- YScIrZn, slab cut parallel to the (110) plane, slab thickness of about 10 Å: HSE06 calculated electronic band gap 0.00 eV
- orthorhombic Ti5Si(1 0 0) in Cmmm, 7.8 Å slab: HISS calculated electronic band gap 0.00 eV
- rhombohedral Sc2AsTe in R-3m: HSE06 calculated electronic band gap 0.00 eV
- Sc4Pd2CuIn in R-3m, (10-10) surface, 6.8 Å film: HSE12 calculated electronic band gap 0.00 eV
- TiNbMnRu, (110) film, about 9 Å thick, with Re for the outermost Mn: r2SCAN calculated electronic band gap 0.00 eV
- Hf6AgSb2 in P-62m: HSE06 calculated electronic band gap 0.00 eV
- Ca2AgIn, slab cut parallel to the (100) plane, thickness ≈ 10 Å, indexed as {110} in the underlying cubic cell: HSE06 calculated electronic band gap 0.00 eV
- rhombohedral Ca4La(11-20) in R-3m, 7.6 Å slab: HSE06 calculated electronic band gap 0.00 eV
- Sc3SbSe2 in C2/c: r2SCAN calculated electronic band gap 0.00 eV
- Pb4SnS5 in C2/m, (100) surface, 12.0 Å film: HISS+SOC calculated electronic band gap 1.40 eV; vs experimental value: bulk Pb0.8Sn0.2S (alloy, Pnma): band gap 1.22 eV (295 K, diffuse reflectance)
- trigonal ordered BaCd0.5Zn0.5OS(11-20) in P3m1, 6.1 Å slab: HSE06 calculated electronic band gap 3.29 eV
- Ba2YOsO6 in Fm-3m: HSE06 (remark: not the ground state) calculated electronic band gap 1.83 eV